DFT results

## La₄Sb₂S₃ [P-3m1]
PET-OMAD-S+D3(BJ) (machine-learned potential) results
Voigt–Reuss–Hill shear modulus: 19.85 GPa
Hill-averaged Young's modulus: 52.78 GPa
elastic constant C11: 70.10 GPa
elastic constant C12: 37.90 GPa
elastic constant C13: 45.17 GPa
elastic constant C33: 67.26 GPa

## Cs₆OTeS [P3m1]
DFT-r2SCAN results
remark: doubtful: the cell and its end members may not have kept one structure
E_mix (ref. Cs₆OTe₂ and Cs₆OS₂, both P-3m1): 12.89 meV/atom

## HfSeH2 [R-3m]
rev-vdW-DF2 results
mh* (harmonic average over directions): 0.530 m_0

## Ti₃Mo₅ [Amm2]
PET-OMat-S (machine-learned potential) results
bulk modulus B: 181 GPa

## Hf₂ZrSSe₅ [Cm], ε_biax = +1% in the (001) plane
HSE06+D3 results
longest Hf bond length in the first coordination shell: 2.676 angstrom
ε⊥ (normal to the (001) plane): -0.365 %

## RbCsSe [P4/nmm]
CAM-B3LYP results
calculated min. direct gap: 5.056 eV

## Nb2HfC3 [Immm]
DFT-HSE06 results
calculated band gap Eg: 0.00 eV

## Mg₆TiNb₂Pb₃ [C2/m]
DFT-r2SCAN results
mean density of states in a window of roughly ±0.4 eV centred on EF: 0.574 states/eV per atom
frequency of the highest optical mode at Γ in the computed cell: 294.7 cm^-1
E_mix (ref. Mg₂TiPb and Mg₂NbPb, both P4/mmm): -1.897 meV/atom

## Ta₂NbMoP₄ [Pmm2]
DFT-r2SCAN results
mean density of states in a window of roughly ±0.2 eV centred on EF: 0.346 states/eV per atom

## CaCo₂B₂N [I4/mmm]
DFT-PBEsol results
net spin moment: 0.09 μ_B/atom

## InHfZn [I4mm]
DFT (LDA) results
cell volume per atom: 18.2 A^3/atom

## NaLi₂BiBr₆ [R-3], ε_biax = +0.75% in the (0001) plane
PBEsol+D3 results
calculated band gap Eg: 3.32 eV

## PdInSb [P3m1]
HSEsol+SOC results
mean density of states in a window of roughly ±0.2 eV centred on EF: 0.337 states/eV per atom
mean carrier speed at the Fermi energy: 10.38 10⁵ m/s

## γ-triphosphorus pentanitride, external pressure of 16 GPa
DFT-r2SCAN results
cell volume per atom: 8.4 A^3/atom
expt.: P3N5 (Imm2) at ambient pressure: volume = 9.25 Å³/atom (diffraction)

## TiPtNiZn [I-4m2]
mBEEF results
remark: doubtful: it includes the strain energy of another functional's geometry
ΔHf: -0.71 eV atom⁻¹

## Cd₂SrS₃ [Immm]
DFT-PBEsol results
mh* (harmonic average over directions): 0.444 m_0
Voigt–Reuss–Hill shear modulus: 30.11 GPa
Hill-averaged Young's modulus: 78.78 GPa
Poisson's ratio (Hill): 0.308
polycrystalline P-wave velocity: 4.585 km s⁻¹

## ordered Ge₀.₇₅Si₀.₂₅ [C2/m]
PET-OMAD-S (machine-learned potential) results
isotropic average of the lattice thermal conductivity tensor at 300 K: 36.53 W/m-K
average lattice thermal conductivity of the isotopically pure crystal at 300 K: 41.07 W/m-K

## Cd₂Mg₂SeTe₃ [Pmm2]
DFT (LDA) results
calculated min. direct gap: 1.023 eV

## AlHfZn₄ [P6/mmm]
PET-OMAD-S (machine-learned potential) results
lowest Γ-point phonon frequency excluding acoustic modes (imaginary reported as negative): 79.68 cm^-1

## LiYS2 [R-3m]
DFT-r2SCAN results
cell volume per atom: 20.3 A^3/atom

## Al3InAs4 [P-43m], at 3 GPa
MACE-MPA-0 (machine-learned potential) results
cell volume per atom: 23.8 A^3/atom

## thortveitite-type Sc2Ge2O7 [C2/m], -0.75% biaxial strain in the (100) plane
DFT-HSE06 results
longest Ge bond length in the first coordination shell: 1.754 angstrom
ε⊥ (normal to the (100) plane): 0.728 %

## Ti₂Co [I4/mmm], external pressure of 8 GPa
DFT-HSE06 results
mean density of states in a window of roughly ±0.2 eV centred on EF: 0.524 states/eV per atom
spin polarization P close to the Fermi level: 11.61 %
highest spin magnetic moment among all atomic sites: 1.575 μB

## ordered Hf₀.₅Zr₀.₅Rh₃ [P4/mmm]
DFT-HSE06 results
cell volume per atom: 14.9 A^3/atom